Calculated properties

crystal; symmetry; expt.; theory; average volume per atom [Å^3/atom]
Hf2ZnAl3; P63/mmc; -; r2SCAN; 16.8
monoclinic CuFeCm2O6; P21/c; -; r2SCAN+U; 11.5
monoclinic Pt2La6C; P21/c; -; r2SCAN; 29.1
La5Ir2Ag; I4/mcm; -; r2SCAN; 28.9
LaBiO3; P21/c; -; r2SCAN; 17.1
tetragonal Sn2Rh2TiZrLi2; P-4m2; -; r2SCAN; 16.1
tetragonal GaNi4Ca2P3; P-4m2; -; r2SCAN; 14.6
orthorhombic Bi2MgCa2; Cmc21; -; r2SCAN+rVV10; 31.0
triclinic C15H14N2O; P-1; -; r2SCAN+rVV10; 8.9
tetragonal SnGd2H2; I4/mmm; -; r2SCAN; 17.7
triclinic C9H12N4O3; P-1; -; r2SCAN+rVV10; 8.8
tetragonal MgDy2Ge2; P4/mbm; -; r2SCAN; 22.1
orthorhombic Al2CuSc; Cmcm; -; r2SCAN; 16.3
triclinic C15H18N2O2S; P-1; -; r2SCAN+rVV10; 8.8
monoclinic RbCe(SO4)2·H2O; P21/c; volume 13.59 Å³/atom (296 K, diffraction); r2SCAN+U; 13.6
orthorhombic AlBa3O4F; Pnma; -; r2SCAN; 17.1
Ag2HgSI2; Cmc21; volume 30.60 Å³/atom (diffraction); r2SCAN+rVV10; 30.6
Hf6InBi; Pm-3; -; r2SCAN; 22.0
Zr3Rh2PdAl3; P-62m; -; r2SCAN; 17.3
orthorhombic U3Rb4O10; Cmmm; -; r2SCAN+U; 17.4
cubic RhCa3Sr; Pm-3m; -; r2SCAN; 36.0
orthorhombic FeMnNiO4; Imma; -; r2SCAN+U; 10.4
tetragonal AuAgNb; P4/nmm; -; r2SCAN; 17.5
trigonal In2Au3PdCa2; P3m1; -; r2SCAN; 21.8
tetragonal Cu12Hf; I4/mmm; -; r2SCAN; 12.4
K3Ac2NpSe6; C2/m; -; r2SCAN+rVV10; 32.8
monoclinic Sn4Cu2Ca3; C2/m; -; r2SCAN; 24.4
Ti3FeB7; Cmcm; -; r2SCAN; 8.6
trigonal La2H2I3Cl; P3m1; -; r2SCAN+rVV10; 28.0
monoclinic SnAlLa2; P21/m; -; r2SCAN; 31.1
Ba2RhSbN; P4/mmm; -; r2SCAN+rVV10; 27.1
K3Nd2SbTe6; C2/m; -; r2SCAN+rVV10; 36.4